Calculated properties

Crystal, Space group, Case, Theory, Remark, Result, observed
C2HgIKN2, Cmcm, "In_Hg, 1 in 6", HSE06 hybrid DFT, -, theoretical widest DOS gap near the Fermi level E_F 2.664 eV; theoretical HOMO-LUMO energy gap ΔE_HL 0.000 eV, -
InN2Sc, Pmma, -, r2SCAN meta-GGA, -, cell volume per atom 12 Å³ per atom, -
MnPdNiGa, I-4m2, -, OFR2, -, average DOS within approximately ±0.4 eV of the Fermi level 0.452 states/eV per atom; spin polarization near the Fermi level -10.07 %; maximum local spin moment 3.676 μB, -
Sn2Si3, Cm, "Sb substituting for Sn (site 1 of 4), 1 in 12", r2SCAN meta-GGA, -, average DOS within approximately ±0.4 eV of the Fermi level 0.187 states/eV per atom, -
(1 0 0)-oriented Ir4Ru surface, I4/m, 6.0 Å film, HSE06 hybrid DFT, -, average DOS within approximately ±0.2 eV of the Fermi level 0.990 states/eV per atom, -
Te4VZr2, C2/m, -, PET-OMat-S (machine-learned potential), -, E_f -0.7 eV per atom, -
Au3Zr, Pmmn, "Vac_Au⁰ (site 1 of 2), 32-atom cell", r²SCAN+D3(BJ)-ATM, -, average DOS within approximately ±0.4 eV of the Fermi level 0.450 states/eV per atom, -
Al3PtTi2, P63/mmc, -, PET-OMat-S (machine-learned potential), -, elastic stiffness constant C44 87.36 GPa; highest zone-center phonon frequency of the computed cell 520.4 cm-1; VRH Poisson's ratio 0.241; longitudinal sound speed in the polycrystalline material 6.187 km/s; aggregate shear-wave velocity V_S 3.616 km/s; Debye temperature from elastic wave velocities 475.4 K, -
(11-20)-oriented CrCsSe2 surface, R-3m, 7.7 Å film, r²SCAN+rVV10, -, theoretical energy gap 0.4 eV, -
C2GaHf4Se, P-6m2, "Vac_Hf⁰ (site 1 of 2), 32-atom cell, from the pure elements", DFT (PBEsol), -, E_f 4.5 eV, -
Co5Fe6Pt, P-3m1, "Al_Fe (next to 8 Co and 6 Fe), 1 in 18", PET-OMat-S (machine-learned potential), -, substitutional energy -1.1 eV, -
A15 GeMo3, -, "In_Ge, 1 in 8", HSE12s, "doubtful: the average over energy may be far from the value at the Fermi level itself, and can even change the other way", average DOS within approximately ±0.4 eV of the Fermi level 0.410 states/eV per atom, -
rhombohedral AlBiO3, R3c, -, HSE06 hybrid DFT, -, theoretical widest DOS gap near the Fermi level E_F 4.091 eV; theoretical HOMO-LUMO energy gap ΔE_HL 4.091 eV, -
In2Pd3PtY2, P3m1, -, HSE06 hybrid DFT, -, average DOS within approximately ±0.4 eV of the Fermi level 0.451 states/eV per atom, -
Ga3In3SSe5, Cm, "two-dimensional crystal, 1 layer", rVV10, -, E_f -0.5 eV per atom, -
HfRh2Zn, P4/mmm, "Vac_Zn⁰, 32-atom cell", DFT (PBEsol), -, average DOS within approximately ±0.4 eV of the Fermi level 0.203 states/eV per atom, -
AlCr4V, -, "film with its surfaces parallel to the (101) planes, about 8 Å thick, with Fe for the outermost Cr", r2SCAN meta-GGA, doubtful, vacuum work function 4.3 eV, -
In5As2Sb3, Cm, -, r²SCAN+rVV10, -, theoretical energy gap 0.0 eV, "InAs0.4Sb0.6 (alloy, F-43m): optical gap 0.1 eV (298 K, approximate composition of gap minimum; may be raised by Moss-Burstein shift, optical absorption)"
In4GaP4As, Imm2, "(100) surface, 6.2 Å film", HSE06 hybrid DFT, -, theoretical energy gap 1.0 eV, -
AlBiO6Sr2, I4/m, -, EV93, -, electron effective mass m* 0.38 mₑ, -
InGaZnO4 (IGZO), R3m, "Pb_In, 1 in 4", HSE06 hybrid DFT, "doubtful: differences from other cells or methods may come from unequal k-meshes, smearings or other settings", theoretical widest DOS gap near the Fermi level E_F 1.374 eV, undoped InGaZnO4 (R-3m): band gap 3.5 eV (single crystal)
HfWO4, I41md, "(110) surface, 9.6 Å film", DFT-LDA, -, VBM depth below vacuum 4.6 eV, -
(1 0 0)-oriented Ir5Rh4 surface, I4/mmm, 8.1 Å film, HISS, -, theoretical energy gap 0.0 eV, -
(0 1 0)-oriented Hg2S2Te3Zn3 surface, Imm2, 4.2 Å film, r2SCAN meta-GGA, -, avg. NN distance r_NN 2.462 Å; height difference between the highest and lowest nuclei in the film 3.650 Å; shortest interatomic distance d_min 2.233 Å, -
ZnSe (zinc(II) selenide), P4/nmm, -, r²SCAN+rVV10, -, unit-cell edge length a 4.071 Å; unit cell dimension c 5.374 Å; mass per unit volume 5.384 g/cm^3; avg. NN distance r_NN 2.503 Å; average distance d_avg from Se to the 4 nearest atoms 2.503 Å, "ZnSe (zincblende, F-43m): density 5.262 g/cm³"
SnSe, P21/m, -, r2SCAN meta-GGA, -, theoretical smallest direct gap 0.881 eV, "SnSe (orthorhombic layered, Pnma): smallest direct gap 1.06 eV (single crystal, 300 K, spectroscopic ellipsometry)"
IrN2, P21/c, "Te substituting for Ir, 1 in 16", r2SCAN meta-GGA, -, unit-cell edge length a 4.862 Å; unit cell dimension b 4.903 Å; unit cell dimension c 4.894 Å; average distance from the impurity site to the 6 nearest atoms 2.140 Å; relative variation of the volume per atom 1.778 %, -
Ag2Ca3Zn, P4/mmm, "Zr_Ca (next to 4 Ag and 4 Zn), 1 in 12", N12, -, average DOS within approximately ±0.4 eV of the Fermi level 0.664 states/eV per atom, -
O3VYb, Pnma, -, r2SCAN meta-GGA, 4f moments left out, magnetization M 0.2 μB per atom, -
Ag2AsSSe3Zn, P1, -, BEEF-vdW, -, average DOS within approximately ±0.4 eV of the Fermi level 0.314 states/eV per atom, -
AlPt3, Pm-3m, "Ge_Al, 1 in 8", r2SCAN meta-GGA, -, average DOS within approximately ±0.4 eV of the Fermi level 0.553 states/eV per atom, -
Ca3Mg4Y2, -, "film with its surfaces parallel to the (0001) planes, about 10 Å thick (on the ordered crystal's own axes), with Sr for the outermost Ca", HSE06 hybrid DFT, -, theoretical energy gap 0.0 eV, -